Computed values

We ran r2SCAN on Nb4HfIn4Ba7O24 (space group R3m) and found that its magnetic moment is 0.0 μB per atom.

When Yb3IrC4 (space group C2/m) is calculated with r2SCAN+rVV10 (remark: the magnetic order is undecided), the magnetic moment is 0.0 μB per atom.

When Tc4ScAs2 (space group P42/mnm) is calculated with r2SCAN, the magnetic moment is 0.0 μB per atom.

When YNaCs2H6 (space group Fm-3m) is calculated with HSE06, the magnetic moment is 0.0 μB per atom.

We ran r2SCAN on Sn8Pd39Sc7SiB (space group Imm2) and found that its magnetic moment is 0.0 μB per atom.

When LaBaSb (space group P4/nmm) is calculated with r2SCAN+rVV10 (remark: the magnetic order is undecided), the magnetic moment is 0.5 μB per atom.

We ran r2SCAN+rVV10 on ScFrO2 (space group P4/nmm) and found that its magnetic moment is 0.0 μB per atom.

When Ir3GaLa4O12 (space group P-1) is calculated with r2SCAN, the magnetic moment is 0.0 μB per atom.

We ran r2SCAN+rVV10 on Zn5SeS4 (space group I-4) and found that its magnetic moment is 0.0 μB per atom.

When InCd6O8 (space group Fm-3m) is calculated with r2SCAN (remark: the magnetic order is undecided), the magnetic moment is 0.0 μB per atom.

When FeSrO4 (space group I41/a) is calculated with r2SCAN, the magnetic moment is 0.0 μB per atom.

When AlCuF6 (space group R-3) is calculated with r2SCAN, the magnetic moment is 0.2 μB per atom.

When Ir2ScY (space group Fm-3m) is calculated with r2SCAN, the magnetic moment is 0.0 μB per atom.

We ran r2SCAN on ScHf3C4 (space group I4/m) and found that its magnetic moment is 0.0 μB per atom.

When CuFeO5P (space group Pnma) is calculated with r2SCAN+U, the magnetic moment is 0.0 μB per atom.

When Ti17NiN18 (space group P4/mmm) is calculated with r2SCAN, the magnetic moment is 0.0 μB per atom.

We ran r2SCAN on Zr2BaAs (space group Cmcm) (remark: the magnetic order is undecided) and found that its magnetic moment is 0.1 μB per atom.

We ran r2SCAN on hexagonal FeGe (remark: the magnetic order is undecided) and found that its magnetic moment is 0.0 μB per atom. Experiment gives FeGe (cubic B20, P213) a saturation moment per atom of 0.5 μB.

When Mg5S6 (space group R-3m) is calculated with HSE06, the magnetic moment is 0.0 μB per atom.

We ran r2SCAN+rVV10 on V19Te16 (space group Pm) and found that its magnetic moment is 0.0 μB per atom.

We ran r2SCAN+U on V5Ca3O12 (space group R-3c) and found that its magnetic moment is 0.3 μB per atom.

We ran r2SCAN+rVV10 on TaIn6Ni12Te12 (space group P-1) and found that its magnetic moment is 0.0 μB per atom.

We ran PBEsol on SnIn2HgP4 (space group P-42m) and found that its magnetic moment is 0.0 μB per atom.

When Mo3Gd2O12 (space group Ia-3d) is calculated with r2SCAN (remark: the magnetic order is undecided), the magnetic moment is 0.0 μB per atom.